Calculated properties

Calculations on ZnAsP (I2₁2₁2₁) with HSE06 yield a mean atomic volume of 20.1 Å3/atom.
Calculations on dibarium nitride (Ba₂N) (R3̄m) with PBEsol yield a mean atomic volume of 33.3 Å3/atom. In the lab, it shows a volume of 35.03 Å³/atom (293 K, diffraction).
With r2SCAN, we obtain for CuPSe₃ (P3̄1m) a mean atomic volume of 23.0 Å3/atom.
With r2SCAN, we obtain for SnBiPo (P4/nmm) a mean atomic volume of 34.1 Å3/atom.
With r²SCAN+rVV10, we obtain for Al₅AsO₉ (P3̄) a mean atomic volume of 9.8 Å3/atom.
With r²SCAN+rVV10, we obtain for K₃Mg₂Cl₇ (I4/mmm) a mean atomic volume of 25.5 Å3/atom.
With r2SCAN, we obtain for HfSiS (P4/nmm) a mean atomic volume of 16.6 Å3/atom. Experimentally, it has a volume of 16.52 Å³/atom (diffraction).
With r2SCAN, we obtain for RhAuBi2 (P-3m1) a mean atomic volume of 23.4 Å3/atom.